1. MgO2Zn (Pmmn), +2% equibiaxial strain in (100): MN12-SX computed smallest valence-to-conduction band gap at the same k-point 4.595 eV [measured: MgO2Zn (alloy, P63mc): band gap 4.5 eV (film)]
2. Fe2PSiSr (I4mm): DFT (PBEsol) (remark: without LO-TO splitting) ω_max(Γ) 428 cm⁻¹